{"compound": "K2TeCl4", "space_group": "I4/mmm", "method": "hybrid DFT (HSE06)", "length of lattice vector a [Å]": 7.417, "c [Å]": 8.333, "theoretical density [g cm⁻³]": 2.518, "mean nearest-neighbour distance [Å]": 2.810}
{"compound": "alpha-V2O5", "space_group": "Pmmn", "system": "-1% biaxial strain in the (001) plane", "method": "DFT (r2SCAN)", "length of lattice vector a [Å]": 3.506, "b-axis length [Å]": 11.40, "c [Å]": 4.466, "theoretical density [g cm⁻³]": 3.383, "mean nearest-neighbour distance [Å]": 1.682, "shortest O–X distance (X in the first shell) [Å]": 1.572, "observed": "V2O5 (Pmmn): a = 11.493, b = 3.562, c = 4.369 Å (powder X-ray diffraction, on the paper's own axes); unstrained V2O5 (rhombic, Pmmn): density = 3.357 g/cm³ (291 K)"}